DFT results

crystal, symmetry, system, theory, volume [Å³/atom], measured
CsK2O8P2Sc, No. 164, -, vdW-DF2, 15.5, "volume = 14.72 Å³/atom (293 K, diffraction)"
FGaS, No. 156, -, rVV10, 19.7, -
Nb4Co3Ir, I4/mmm, -, PET-MAD-S 1.6 (machine-learned potential), 14.4, -
LaMgNi2Ga2 intermetallic, No. 12, -, r2SCAN meta-GGA, 18.0, -
Ag3PS4, Pmn21, +0.5% biaxial strain in the (001) plane, DFT (PBEsol), 20.7, unstrained Ag3PS4 (Pmn21): volume = 21.32 Å³/atom (diffraction)
Ta2W3Ru4, P-3m1, -, AM05, 15.1, -
TiTaPtAl5 intermetallic, No. 25, -, r2SCAN meta-GGA, 15.6, -
Al2AsGaP2, No. 156, external pressure of 1 GPa, PET-OMat-S (machine-learned potential), 21.5, -
CaZn intermetallic, No. 221, -, LDA+U, 22.3, -
Sr2Nb2O7, C2/m, -, MACE-MPA-0 (machine-learned potential), 18.6, Sr2Nb2O7 (Cmc21): volume = 13.58 Å³/atom (diffraction)
niobium boride (Nb3B4), No. 71, -, optB88-vdW, 10.5, volume = 10.97 Å³/atom (diffraction)
TiGe, P63/mmc, -, TM, 17.1, -
gold copper gallium telluride (AuCuGa2Te4), No. 121, -, SOGGA, 27.8, -
sodium actinium lanthanum selenide (Na2AcLaSe4), No. 10, -, r2SCAN meta-GGA, 29.6, -
Ti2MoNi intermetallic, No. 65, -, HSE06 hybrid DFT, 14.6, -
HPRbSc, No. 186, -, mBEEF, 26.9, -
In3P2Sb, Cm, -, HISS, 28.0, -
lithium gold aluminum sulfide (LiAuAl2S4), No. 82, -, r2SCAN meta-GGA, 20.3, -
thallium lithium yttrium iodide (Tl2LiYI6), No. 225, -, HSE06 hybrid DFT, 41.3, -
yttrium gallium silicide (Y2GaSi2), No. 71, -, DFT (PBEsol), 19.8, -
Na4S3Se, No. 156, -, PET-OMat-S (machine-learned potential), 23.5, -
FrLuSe2, R-3m, -, DFT (PBEsol), 30.8, -
magnesium arsenide (MgAs2), No. 98, -, PET-OMAD-S (machine-learned potential), 23.7, -
strontium gold phosphide (SrAu2P), No. 119, -, DFT (PBEsol), 22.4, -
NbAl5 intermetallic, No. 8, -, GAM, 15.8, -
AsCl2Br, P1, at 2 GPa, HSE06+D3, 28.2, -
BaNa2SiTe4, No. 121, -, vdW-DF-C09, 33.9, -
C3Si5, No. 121, +3% strain applied along the [001] axis, SevenNet-l3i5 (machine-learned potential), 12.8, -
Li3MoSe3F3, R3, -, DFT (PBEsol), 16.3, -
VSn, R-3m, -, DFT (PBEsol), 17.5, -
β-N4Si3, No. 176, -, PET-OMat-S (machine-learned potential), 10.6, "volume = 10.39 Å³/atom (200 K, diffraction)"
Zr3PtPd2Al3 intermetallic, No. 189, -, r2SCAN meta-GGA, 17.7, -